First-principles data

Compound; Symmetry; Theory; Remark; Calculated band gap [eV]; experiment
HgGe6SiSb2; I-4m2; HSE06 hybrid DFT; -; 0.00; -
tetragonal AlCuGe2P4; I-42m; HSE06+D3; -; 0.95; -
orthorhombic intermetallic FeCo2Ni3Pt3; Pmmm; r2SCAN meta-GGA; -; 0.00; -
zavaritskite (BiOF); P4/nmm; HSE06 hybrid DFT; -; 4.55; band gap = 3.64 eV (optical gap)
BiTe; P-3m1; r²SCAN+rVV10; -; 0.00; -
orthorhombic In2AlN3 (indium aluminum nitride); Cmc21; r2SCAN meta-GGA; -; 1.36; -
hexagonal La2Mn3Cu9P7 (lanthanum manganese copper phosphide); P-6; r2SCAN meta-GGA; -; 0.00; -
InGa25N4; R-3m; HSE06 hybrid DFT; -; 0.00; -
orthorhombic Hf8O15 (hafnium oxide); Imm2; r2SCAN meta-GGA; -; 1.69; -
orthorhombic Cu3TeS2; Imm2; r2SCAN meta-GGA; -; 0.00; -
tetragonal cuprous aluminate (CuAlO2); I-4m2; HSE06 hybrid DFT; -; 3.02; -
orthorhombic Mn5HgTl2Rb2Te8; Pccm; r²SCAN+rVV10; -; 1.25; -
monoclinic GaDyI3Br; P21/c; r²SCAN+rVV10; 4f levels left out; 2.62; -
tetragonal GaBiBa4Sb2O12; P4/m; r²SCAN+rVV10; -; 1.43; -
orthorhombic Ta3B2N; Cmmm; r2SCAN meta-GGA; -; 0.00; -
Ni7GeO12; P1; r²SCAN+U; -; 0.79; -
Al7Sb9; R3m; r²SCAN+rVV10; -; 0.20; -
tetragonal CuHg2GaSe4 (copper mercury gallium selenide); I-42m; HSE06 hybrid DFT; -; 0.51; -
rhombohedral KVS2 (potassium vanadium sulfide); R-3m; HSE06 hybrid DFT; -; 1.49; -
KSe2; Cmc21; r²SCAN+rVV10; -; 0.56; -
monoclinic BeLaB3O7; Pc; HSE06 hybrid DFT; -; 7.31; -
orthorhombic Cu8GeS6; Pmn21; HSE06 hybrid DFT; -; 1.80; -
tetragonal AgZn2AlSe4 (silver zinc aluminum selenide); I-42m; HSE06 hybrid DFT; -; 2.16; -
orthorhombic YbTa2O6 (ytterbium tantalum oxide); Pnma; HSE06 hybrid DFT; -; 0.93; -